Simulation summary

kalsilite (KAlSiO4) (P63), -2% biaxial strain in the (11-20) plane / PET-OMAD-S (machine-learned potential) / mean atomic volume: 14.1 A^3/atom [lab value: unstrained KAlSiO4 (P63): volume 14.35 Å³/atom (diffraction)]
MnFe2Ni9 (P4/mmm) / WC / total magnetic moment per atom: 1.20 μB/atom
NbAsP (Cm), -2.25% uniaxial strain along [010] / MS2 / D(E) averaged from about 0.4 eV below to about 0.4 eV above EF: 0.134 states/eV per atom
Cs2NaCl3 (P-3m1) / PET-MAD-S 1.6 (machine-learned potential) / formation energy per atom: -2.15 eV per atom
AlGa3N2P2 (P3m1) / PET-OMat-S (machine-learned potential) / mean atomic volume: 16.0 A^3/atom
hexagonal close-packed rhodium, +1% uniaxial strain along [0001] / r2SCAN / D(E) averaged from about 0.2 eV below to about 0.2 eV above EF: 1.641 states/eV per atom / ΔE vs. the undeformed cell: 1.411 meV atom⁻¹ / applied uniaxial stress (σ > 0 for tension): 2.957 GPa
CaCNP (R3m) / vdW-DF-cx / hole effective mass (harmonic mean over directions): 0.439 m₀
Zr4Al2SbP (Pm), +3% biaxial strain in the (001) plane, other dimensions held / PBEsol / D(E) averaged from about 0.2 eV below to about 0.2 eV above EF: 0.354 states/eV per atom / ΔE vs. the undeformed cell: 28.62 meV atom⁻¹ / avg. in-plane stress (+ = tension): 7.524 GPa